{"compound": "GeSiO4", "space_group": "I-4", "system": "-3% uniaxial strain along [100]", "method": "PBE0@PBE", "calculated band gap [eV]": 7.3}
{"compound": "In6WO12", "space_group": "R-3", "method": "r2SCAN", "calculated band gap [eV]": 2.7}
{"compound": "PtVCSn", "space_group": "P3m1", "system": "at 12 GPa", "method": "PBEsol", "calculated band gap [eV]": 0.0}
{"compound": "SnGe3Se3Te", "space_group": "Pm", "system": "+5.4% shear strain between [100] and [010]", "method": "SCAN", "calculated band gap [eV]": 0.3}
{"compound": "Ga2PAs", "space_group": "Pmn21", "system": "-1% biaxial strain in the (001) plane", "method": "HSE06@PBE", "remark": "doubtful: the k-points may have missed a band edge, or a crossing of bands", "calculated band gap [eV]": 1.9, "experiment": "unstrained Ga2PAs (alloy, F-43m): band gap 2.0 eV (300 K)"}
{"compound": "Mo2S3Se", "space_group": "P3m1", "method": "GW (G0W0 from PBE)", "calculated band gap [eV]": 1.1, "experiment": "Mo2S3Se (alloy, P63/mmc): optical gap 1.79 eV (1 layer, photoluminescence)"}
{"compound": "orthorhombic perovskite BaTiO3", "system": "at 6 GPa", "method": "GW (G0W0 from LDA)", "calculated band gap [eV]": 3.7, "experiment": "BaTiO3 (P4mm): band gap 3.3 eV (n-type)"}
{"compound": "TiS3", "system": "isolated sheet", "method": "PBEsol", "calculated band gap [eV]": 0.2}
{"compound": "Sn3SSe5", "space_group": "P3m1", "system": "on the lattice of Pt3SSe5", "method": "HSE06", "calculated band gap [eV]": 0.0, "experiment": "unstrained Sn3SSe5 (alloy, P-3m1): optical gap 1.41 eV (300 K, piezoreflectance)"}
{"compound": "zinc-blende GaAs", "space_group": "F-43m", "system": "+2% uniaxial strain along [111], other dimensions held", "method": "HSE06@PBE", "calculated band gap [eV]": 1.0, "experiment": "unstrained GaAs (F-43m): band gap 1.42 eV (298 K, direct)"}
{"compound": "YSc2InN4", "space_group": "P2/m", "method": "PBEsol", "calculated band gap [eV]": 0.7}
{"compound": "Ge2SnMgO4", "space_group": "P4mm", "system": "at 1.5 GPa", "method": "HSE06@PBE", "calculated band gap [eV]": 2.1}
{"compound": "LiHTa2O6", "space_group": "R3", "method": "PBE", "calculated band gap [eV]": 3.4}
{"compound": "Ga2AlAs3", "space_group": "P63mc", "method": "PBEsol", "calculated band gap [eV]": 0.7}
{"compound": "In2Fe2CSe", "space_group": "P4mm", "system": "+1.6% biaxial strain in the (001) plane", "method": "revTPSS", "calculated band gap [eV]": 0.0}
{"compound": "Ga3AlP3As", "space_group": "Cm", "method": "HSE06@PBE", "calculated band gap [eV]": 2.1}